Computed values

r2SCAN run on tetragonal TiWN₂ [P4/mmm] (remark: doubtful) finished: average Fermi velocity = 6.539 10⁵ m/s
PBEsol run on Rb2NiF6 [Fm-3m], +3% biaxial strain in the (001) plane finished: ρ = 3.733 g/cm3, average nearest-neighbor distance ⟨dNN⟩ = 2.059 Å, shortest F–neighbor distance in the first coordination shell = 1.789 Å, first-shell F bond distance (max.) = 1.792 Å, relative change in the (001) interplanar spacing = -2.596 %
vdW-DF-C09 run on MgZnO2 [P3m1], -1.5% biaxial strain in the (0001) plane finished: computed direct band gap = 1.836 eV; vs lab value: MgZnO2 (alloy, P63mc): band gap 4.5 eV (film)
vdW-DF-C09 run on tetragonal Sc₂PbSnO₆ [P4/mmm] finished: computed Eg = 0.00 eV